Simulation summary

| formula | symmetry | system | measured | functional | remark | result |
|---|---|---|---|---|---|---|
| Hf₃Zn₂Sn | P4/mmm, tetragonal | - | - | LAK | - | mean atomic volume 20 A^3/atom |
| Zn2Al2Se3Te2 | P-3m1 | - | - | rVV10 | - | mean atomic volume 26 A^3/atom |
| PbCd₅Te₂S₄ | P1, triclinic | - | - | PBEsol+D3(BJ) | - | enthalpy of mixing ΔH_mix from the R3 end members PbCd₅S₆ and PbCd₅Te₆ -7.374 meV atom⁻¹ |
| CuBiTiS₄ | Imma, orthorhombic | - | - | DFT-PBEsol | - | compression modulus 79 GPa |
| AgAl | Cmcm, orthorhombic | cell parameters taken from AgSn | - | r2SCAN+D3(BJ)-ATM | - | average DOS within approximately ±0.2 eV of the Fermi level 0.362 states/eV per atom; ⟨vF⟩ 9.969 10⁵ m/s |
| Ba₄Ra₂As₃I₃ | P1̄, triclinic | - | - | SOGGA | - | mean atomic volume 41 A^3/atom |
| Mg₂Cd₄TeSSe₄ | C2/m, monoclinic | - | - | LC-ωPBE | doubtful | theoretical Eg (direct) 4.810 eV |
| Ba2IrZnN | P4/mmm | +2% uniaxial strain along [110] | - | DFT-r2SCAN | - | mean atomic volume 26 A^3/atom |
| Rb₂HgF₅ | P4/mmm, tetragonal | - | - | PET-MAD-S 1.6 (machine-learned potential) | - | elastic constant C44 1.70 GPa; νH 0.364 |
| La₂MnCoSi₆ | Amm2, orthorhombic | - | - | DFT (LDA) | - | enthalpy of formation -0.6 eV atom⁻¹ |
| Zn₂TaN₃ | Cmc2₁, orthorhombic | - | Zn2TaN3 (alloy, P63mc): band gap 2.4 eV (film, UV-Vis absorption) | r2SCAN50 | - | theoretical energy gap 6.6 eV |
| Sr₄Sb₂O | I4mm, tetragonal | - | - | DFT-PBEsol | doubtful | low-frequency dielectric constant 24 |
| SrNi₂Si₂N | I4/mmm, tetragonal | +3% uniaxial deformation along [100] | - | DFT-HSE06 | - | mean atomic volume 15 A^3/atom |
| La₆IrO₁₂ | R3̄, rhombohedral | uniaxial strain ∥ [0001]: +2.4%, transverse dimensions constant | - | r2SCANh | - | maximum atom-resolved spin moment 1.467 μ_B; strain energy Es 5.596 meV atom⁻¹; uniaxial stress (tension positive) 4.462 GPa |
| rock-salt GaTe | Fm-3m | +0.75% biaxial strain in the (001) plane | - | DFT-HSE06 | - | lowest zone-centre optic mode frequency (negative when imaginary) 56.63 1/cm |
| Ruddlesden-Popper Ba₂SnO₄ | - | - | - | SOGGA11-X | - | theoretical energy gap 6.5 eV |